First-principles data

Task: estimate the r2SCAN+U result for WCoSr₂O₆ [P2₁/c, no. 14].
Answer: volume per atom 12.5 Å³ per atom
Measurements on it find a volume of 12.39 Å³/atom (diffraction).

Task: estimate the HSE06 result for Lu₂Se₂S [Fddd, no. 70].
Answer: theoretical Eg (direct) 2.14 eV and theoretical band gap with SOC 1.91 eV

Task: estimate the r2SCAN result for a (110)-oriented surface of Ti₄SiBi₂ [I4/mcm, no. 140].
Answer: electron work function 4.71 eV

Task: estimate the band alignment (HSE06, as a correction to r2SCAN+rVV10) result for a (010)-oriented surface of AlCdCuTe₃ [Cm, no. 8].
Answer: minimum band offset relative to InP (HSE06) -0.39 eV, HSE06 valence band offset (hole barrier) from InP at the most stable surface -0.39 eV and HSE06 conduction band offset relative to InP for the most stable surface 0.48 eV

Q: What does RPBE give for the (001) surface of ZrMoN [P4/nmm]?
A: The DFT-RPBE CO adsorption energy is -0.52 eV.

Q: What does r2SCAN give for Mo₈BeCa₇O₃₂ [P1, no. 1]?
A: The E_form is -2.67 eV atom⁻¹.

Q: What does r2SCAN give for the (112) surface of Tb2Ni2Zn [Immm] (no spin)?
A: The electron work function is 3.36 eV.

Task: estimate the HSE06 result for CuMgVO4 [Cmcm].
Answer: theoretical bandgap 2.64 eV